Computed values

Calculations on AgP₃ (Pm3̄m, cubic) with DFT (PBE) (remark: doubtful) yield an electronic density of states near the Fermi level (within about 0.2 eV) of 0.504 states/eV per atom and a mean Fermi velocity ⟨vF⟩ of 7.405 10⁵ m/s.
With DFT (r2SCAN), we obtain for FeGaMo (I4mm, tetragonal) (+3.6% [001] uniaxial strain) (remark: doubtful) an electronic density of states near the Fermi level (within about 0.2 eV) of 0.704 states/eV per atom and a mean Fermi velocity ⟨vF⟩ of 3.097 10⁵ m/s.
Calculations on Ga-II (I4̄3d, cubic) with DFT (PBEsol) yield an electronic density of states near the Fermi level (within about 0.2 eV) of 0.396 states/eV per atom.
Calculations on K2ZrMoO6 (P4/mmm) (at 4 GPa) with DFT (r2SCAN) yield an electronic density of states near the Fermi level (within about 0.2 eV) of 0.106 states/eV per atom.
Calculations on Fe₂MnNi (P4/mmm, tetragonal) (+1% [001] uniaxial strain) with DFT (LDA) (remark: doubtful) yield an electronic density of states near the Fermi level (within about 0.2 eV) of 1.329 states/eV per atom, a mean Fermi velocity ⟨vF⟩ of 2.825 10⁵ m/s, an electron spin polarization in an energy window around EF of -2.17 %, a largest on-site spin moment of 1.251 μ_B, a strain energy of 0.722 meV per atom and a tension-positive uniaxial stress of 2.317 GPa.
With revPBE, we obtain for AsBiCd₂Se₆ (P31m, trigonal) an electronic density of states near the Fermi level (within about 0.2 eV) of 0.692 states/eV per atom.
With DFT (r2SCAN), we obtain for Cr3Si-type GeV₃ ((001) biaxial strain, ε∥ = -4.5%, ε⊥ = 0) an electronic density of states near the Fermi level (within about 0.2 eV) of 1.093 states/eV per atom, a strain energy of 83.17 meV per atom and a half-trace of the in-plane stress tensor (compression negative) of -25.06 GPa.
Calculations on SnTi₂ (P6₃/mmc, hexagonal) (under 10 GPa pressure) with SCAN (remark: doubtful) yield an electronic density of states near the Fermi level (within about 0.2 eV) of 0.374 states/eV per atom.
Calculations on pyrolusite (MnO₂) (-1% [001] uniaxial strain) with revPBE yield an electronic density of states near the Fermi level (within about 0.2 eV) of 0.197 states/eV per atom and a largest on-site spin moment of 2.400 μ_B. In the lab, unstrained MnO2 (P42/mnm) shows an ordered moment of 2.34 μB (for Mn).
Calculations on SeTe₃VW (P3m1, trigonal) (-1.2% isotropic strain within the (0001) plane) with optB88-vdW yield an electronic density of states near the Fermi level (within about 0.2 eV) of 0.214 states/eV per atom, an electron spin polarization in an energy window around EF of -23.28 % and a largest on-site spin moment of 0.952 μ_B.
Calculations on CCrS (Pmn2₁, orthorhombic) (under uniaxial strain of -1.5% in the [001] direction, other dimensions fixed) with DFT (LDA) yield an electronic density of states near the Fermi level (within about 0.2 eV) of 0.624 states/eV per atom.
Calculations on Cr₃Mo₃Si₂ (R32, rhombohedral) (+1.5% [0001] uniaxial strain) with DFT (PBEsol) yield an electronic density of states near the Fermi level (within about 0.2 eV) of 0.647 states/eV per atom, a strain energy of 2.866 meV per atom and a tension-positive uniaxial stress of 4.958 GPa.
With DFT (PBEsol), we obtain for C₂VW (Pmm2, orthorhombic) (+1.2% shear deformation between [001] and [100]) an electronic density of states near the Fermi level (within about 0.2 eV) of 0.744 states/eV per atom, a mean Fermi velocity ⟨vF⟩ of 2.947 10⁵ m/s, a strain energy of 0.838 meV per atom and a τ of 2.292 GPa.
Calculations on AgInTi₂ (P4mm, tetragonal) (+1% [100] uniaxial strain) with r2SCAN+rVV10 yield an electronic density of states near the Fermi level (within about 0.2 eV) of 0.856 states/eV per atom and a mean Fermi velocity ⟨vF⟩ of 2.919 10⁵ m/s.
Calculations on B₄SnZn (Pmmm, orthorhombic) (under 8 GPa pressure) with DFT (PBEsol) yield an electronic density of states near the Fermi level (within about 0.2 eV) of 0.177 states/eV per atom.
With DFT (LDA), we obtain for Ti4VCN4 (R3m) (+1.5% biaxial strain in the (0001) plane, other dimensions held) an electronic density of states near the Fermi level (within about 0.2 eV) of 0.450 states/eV per atom, a strain energy of 9.504 meV per atom and a half-trace of the in-plane stress tensor (compression negative) of 10.81 GPa.
Calculations on InSb (Pmmn, orthorhombic) (-1.5% [100] uniaxial strain) with DFT (PBE) yield an electronic density of states near the Fermi level (within about 0.2 eV) of 0.417 states/eV per atom and a mean Fermi velocity ⟨vF⟩ of 10.25 10⁵ m/s.
With AM05, we obtain for AsRbSe₂Sr₃ (P4/mmm, tetragonal) ((001) biaxial strain, ε∥ = -3%, ε⊥ = 0) an electronic density of states near the Fermi level (within about 0.2 eV) of 0.234 states/eV per atom, a strain energy of 16.49 meV per atom and a half-trace of the in-plane stress tensor (compression negative) of -2.573 GPa.
Calculations on RhCo3 (Cmc21) with DFT (PBE) yield an electronic density of states near the Fermi level (within about 0.2 eV) of 1.000 states/eV per atom, an electron spin polarization in an energy window around EF of -45.47 % and a largest on-site spin moment of 1.800 μ_B.
With DFT (PBE), we obtain for W₃Zn₄Zr₃ (Amm2, orthorhombic) an electronic density of states near the Fermi level (within about 0.2 eV) of 0.997 states/eV per atom.
Calculations on Ge₂LaPd₂ (I4/mmm, tetragonal) with DFT (PBE) yield an electronic density of states near the Fermi level (within about 0.2 eV) of 0.567 states/eV per atom.
With DFT (LDA), we obtain for VSi (Cmmm) an electronic density of states near the Fermi level (within about 0.2 eV) of 0.714 states/eV per atom and a mean Fermi velocity ⟨vF⟩ of 4.288 10⁵ m/s.
With DFT (PBE), we obtain for a sheet of TiSe2 an electronic density of states near the Fermi level (within about 0.2 eV) of 0.273 states/eV per atom.
With DFT (PBE), we obtain for Al₄Ni₃Pt (Pm, monoclinic) (+3% [010] uniaxial strain) an electronic density of states near the Fermi level (within about 0.2 eV) of 0.378 states/eV per atom, a strain energy of 7.212 meV per atom and a tension-positive uniaxial stress of 5.715 GPa.
Calculations on C₅Si₄Ta (R3m, rhombohedral) with GFN1-xTB (tight binding) yield an electronic density of states near the Fermi level (within about 0.2 eV) of 0.320 states/eV per atom, a G_VRH of 96.51 GPa, a Hill Young's modulus EH of 246.5 GPa, an elastic tensor component C11 of 339.9 GPa, an elastic tensor component C12 of 121.4 GPa and an elastic tensor component C13 of 88.85 GPa.
Calculations on CGe₂SnV₂ (P3m1, trigonal) with DFT (LDA) yield an electronic density of states near the Fermi level (within about 0.2 eV) of 0.756 states/eV per atom.
Calculations on CoPd (R3̄m, rhombohedral) (under uniaxial strain of +2.25% in the [0001] direction, other dimensions fixed) with revTPSS yield an electronic density of states near the Fermi level (within about 0.2 eV) of 1.156 states/eV per atom, a mean Fermi velocity ⟨vF⟩ of 3.507 10⁵ m/s, an electron spin polarization in an energy window around EF of -73.37 % and a largest on-site spin moment of 1.979 μ_B. When unstrained CoPd (alloy, Fm-3m) is measured, the ordered moment is 2 μB (for Co, neutron diffuse scattering).
Calculations on ordered Hf₀.₇₅Ti₀.₂₅C (Cmmm, orthorhombic) (+4.5% shear deformation between [010] and [100]) with DFT (PBEsol) yield an electronic density of states near the Fermi level (within about 0.2 eV) of 0.146 states/eV per atom.
With WC, we obtain for AlCuNiRu (P4mm, tetragonal) (-2% [001] uniaxial strain) an electronic density of states near the Fermi level (within about 0.2 eV) of 0.999 states/eV per atom, a mean Fermi velocity ⟨vF⟩ of 2.569 10⁵ m/s, a strain energy of 2.118 meV per atom and a tension-positive uniaxial stress of -2.663 GPa.
Calculations on ordered Sn₁.₅Si₀.₅C (P3m1, trigonal) (+1.2% isotropic strain within the (0001) plane) with DFT (r2SCAN) yield an electronic density of states near the Fermi level (within about 0.2 eV) of 0.276 states/eV per atom.
Calculations on rocksalt SbSn (Fm3̄m, cubic) with DFT (r2SCAN) yield an electronic density of states near the Fermi level (within about 0.2 eV) of 0.401 states/eV per atom and a mean Fermi velocity ⟨vF⟩ of 14.10 10⁵ m/s.
Calculations on CuZr2 (I4/mmm) with DFT (r2SCAN) yield an electronic density of states near the Fermi level (within about 0.2 eV) of 0.553 states/eV per atom and a mean Fermi velocity ⟨vF⟩ of 4.148 10⁵ m/s.